crystal; space group; case; method; remark; result; experimental value
hexagonal Sc2O2S (scandium oxysulfide); P63/mmc; -; r2SCAN; -; "calculated widest gap near the Fermi level 2.401 eV; calculated gap between filled and empty levels 2.401 eV"; -
cuprite cuprous oxide; -; -; PBE+D3; -; "calculated widest gap near the Fermi level 0.490 eV; calculated gap between filled and empty levels 0.490 eV"; band gap 2.2 eV (cuprite)
rhombohedral Ge7Si3; R3m; neutral Ge on the Si site (site 2 of 3), 30 atoms/cell; PBE0@PBE; -; "calculated widest gap near the Fermi level 1.556 eV; calculated gap between filled and empty levels 1.556 eV"; -
orthorhombic Sn3SiO8; Cmmm; N-for-O substitution (next to 1 Si and 2 Sn), 1 in every 16 substituted; PBE; -; "calculated widest gap near the Fermi level 1.047 eV; calculated gap between filled and empty levels 1.047 eV"; -
Ba3ZrTi2O9; Amm2; P substituting for O (next to 2 Ti), 5.56% P; r2SCAN+rVV10; doubtful; calculated widest gap near the Fermi level 1.376 eV; -
trigonal MgZn2O3; P3m1; (0001) biaxial strain ε = +0.75% (a {111} plane of the underlying cubic structure); WC; -; "calculated widest gap near the Fermi level 1.118 eV; calculated gap between filled and empty levels 1.118 eV"; MgZn2O3 (alloy, P63mc): band gap 3.99 eV (film, optical transmission)
hexagonal MoWSe4; P-6m2; neutral H in an interstitial position, 24 atoms/cell; HSE03; -; "calculated widest gap near the Fermi level 0.639 eV; calculated gap between filled and empty levels 0.000 eV"; Mo0.5W0.5Se2 (monolayer, P63/mmc): optical gap 1.57 eV (monolayer, 300 K, photoluminescence)
tetragonal Li2CaSiO4 (lithium calcium silicate); I-42m; Ge-for-Si substitution, 1 in every 4 substituted; HSE06; -; "calculated widest gap near the Fermi level 6.821 eV; calculated gap between filled and empty levels 6.821 eV"; -